We ran MACE-MPA-0 (machine-learned potential) on ZnBeSeTe (P3m1) and found that its K_0 is 60 GPa. When 2H-indium arsenide is calculated with GGA-PBE, the K_0 is 48 GPa. As measured, InAs (F-43m) has a bulk modulus of 57.9 GPa (from measured elastic constants).